HSE06+D3 predicts that spinel Fe2MnO4 (Fd-3m) (remark: D3 may have made this false; of the electrons alone, at long wavelengths) has a refractive index of 2.32 and a birefringence Δn of 0.000. As measured, it has a refractive index of 2.3 (jacobsite, at 589 nm).
r2SCAN+D3 predicts that EuF3 (Pnma) has a unit-cell parameter a of 6.632 Å, a cell length b of 7.000 Å and a length of lattice vector c of 4.350 Å. When it is measured, a = 6.623, b = 7.018, c = 4.396 Å (293 K, X-ray diffraction, on the paper's own axes).
revPBE gives NbYSr2O6 (P21/c) an εs of 43.2. When it is measured, the static permittivity is 32 (ceramic, microwave frequency).
LAK gives Cu12Sb4S13 (I-43m) a total magnetic moment per atom of 0.07 Bohr magnetons per atom.
GGA-PBE gives hexagonal ErSi2 a ΔHf of -0.49 eV/atom.
BEEF-vdW, with its ensemble's spread gives zinc-blende HgSe (F-43m) a ΔHf of -0.07 eV/atom. Measurements on HgSe (F-43m) find a formation enthalpy of -58.6 kJ/mol (sphalerite).
optB88-vdW predicts that Ni2MnGa (Fm-3m) has a total magnetic moment per atom of 1.01 Bohr magnetons per atom. Experimentally, Ni2MnGa (Fm-3m) has a saturation moment per atom of 1.04 μB (L21, spontaneous magnetisation at 4.2 or 5 K).
rVV10 gives Gd4GaSbS9 (Aea2) (remark: in its own antiferromagnetic order) a total magnetic moment per atom of 0.00 Bohr magnetons per atom.